Compound	Space group	System	expt.	Theory	Remark	Result
Mo2Pd3	I4/mmm	-	-	r2SCAN	-	formation energy -0.02 eV atom⁻¹
Ni3IrSi8	Pm-3m	(221) surface, no spin	-	RPBE	-	γ_surf 1.06 J m-2
FeNi9Ga2	P4/mmm	(112) surface	-	r2SCAN	-	γ_surf 2.15 J m-2
BaRh2B2	I4/mmm	(001)-oriented surface	-	r2SCAN	-	γ_surf 0.87 J m-2
PrPt2Si	Pnma	(101)-oriented surface	-	r2SCAN	-	WF 2.78 eV
MgCd2Se2S	Imm2	(010)-oriented surface	-	r²SCAN+rVV10	-	γ_surf 0.57 J m-2
Fe4Co	I4/mmm	(001)-oriented surface	-	r2SCAN	-	γ_surf 2.62 J m-2
NiCd	P4/mmm	(101)-oriented surface, slab: large	-	r2SCAN	-	meta-GGA (r2SCAN) adsorption energy for *H -0.66 eV; adsorption energy of CO calculated with the r²SCAN functional -1.85 eV; E_ads(H) − E_ads(CO) (r²SCAN) 1.19 eV
In4As3P	Pmm2	interstitial F atom	-	a hydrogen-like model (on r²SCAN+rVV10's band mass)	a hydrogen-like estimate	acceptor transition level relative to the valence band maximum 0.02 eV; depth ΔE of the deepest defect level from the closer of Ec and Ev 0.02 eV
Bi2OS2	P4/nmm	-	-	vdW-DF3-opt2	-	formation energy -0.77 eV atom⁻¹
K2NdBr5	Pnma	(011)-oriented surface	-	band alignment in G0W0 (on r²SCAN's bands)	about 0.6 eV more on a face of like energy; 4f levels left out	G0W0 ionization potential of the most stable surface 8.14 eV; E_vac − E_CBM (G0W0, most stable face) 1.39 eV
Cr3Ni	Cmmm	(001)-oriented surface	-	the study of adsorption in the RPA (on RPBE's orbitals and structures)	-	RPA energy of atop CO relative to its most stable non-atop site 0.15 eV
LiMnPO4	Pnma	-	volume = 10.81 Å³/atom (diffraction)	r²SCAN+U	-	V/N 10.8 Å³/atom
Rb16Li8TlAl7H48	C2/m	-	-	r²SCANh	-	V/N 14.8 Å³/atom
BaTeO4	P2_1/c	(11-1)-oriented surface	-	r2SCAN	-	γ_surf 0.58 J m-2
InAsTe3	R3m	-	-	the study of doping limits (r²SCAN+rVV10, against HSE06's band edges)	-	p-type doping limit relative to the valence band maximum 0.30 eV; depth of the n-type pinning level below the bottom of the conduction band -0.13 eV
NaGdGeO4	Pnma	(010)-oriented surface	-	HSE06, as a correction to r²SCAN+rVV10	about 0.8 eV less on a face of like energy	IP_HSE06 7.14 eV; hybrid-functional (HSE06) electron affinity at the most stable facet 1.69 eV
BeSi12O24	P1	no spin	-	r2SCAN	-	mass density 1.84 g/cc; cohesive energy Ec 6.33 eV atom⁻¹
CaRuO4	Cmcm	(010)-oriented surface	-	r2SCAN	-	r2SCAN molecular adsorption energy of H2 -0.08 eV
Ag3BiTe4	R3m	-	-	r²SCAN+rVV10	-	net magnetization 0.00 Bohr magnetons per atom
MnFe8	I4/mmm	(301)-oriented surface	-	r2SCAN	-	WF 4.73 eV
K3VSe4	I-42m	(114) surface	-	r²SCAN+rVV10	-	γ_surf 0.09 J m-2
HfTi2	P6/mmm	(10-11) surface	-	r2SCAN	on (10−11), next to Hf and Ti	adsorption energy ΔE_ads of H2O dissociated into neighboring fragments, calculated with r2SCAN -3.55 eV
LiBeBO3	P-1	-	-	evGW0	-	computed bandgap energy 10.28 eV
SrAu5	P6/mmm	(20-21)-oriented surface	-	r2SCAN	-	γ_surf 0.82 J m-2
V2Cr3Si3	Ibam	(001) surface	-	r2SCAN	-	γ_surf 2.01 J m-2
SnRu15C64O64	C2/m	-	-	HSE06	-	bandgap calculated with spin–orbit coupling (SOC) 0.67 eV
Sr3Ga4O9	P-1	neutral O vacancy, O-rich	-	HSE06	-	defect formation energy 4.14 eV
NbAu3	P4/mmm	(001)-oriented surface	-	RPBE	-	ΔE_OH* (RPBE) 0.68 eV; ΔE_OOH* (RPBE) 3.95 eV; ΔE_OH* − ΔE_OOH* calculated with RPBE -3.269 eV
YSeCl	Pmmn	-	-	an optimally tuned hybrid (PBE-based, with a spin-orbit correction)	-	computed optimally tuned hybrid-functional separation between the lowest direct gap and the fundamental gap 0.10 eV
TaFe2B2	Cmmm	-	-	r²SCAN+rVV10	-	mass density 10.37 g/cc; formation energy ΔEcp relative to the most competing phases 121 meV atom⁻¹; cohesive energy Ec 6.55 eV atom⁻¹; DOS at the Fermi level 0.36 per eV per atom
BiCuTe2	Pnma	neutral Bi vacancy, Bi-rich	-	r2SCAN	-	defect formation energy 1.25 eV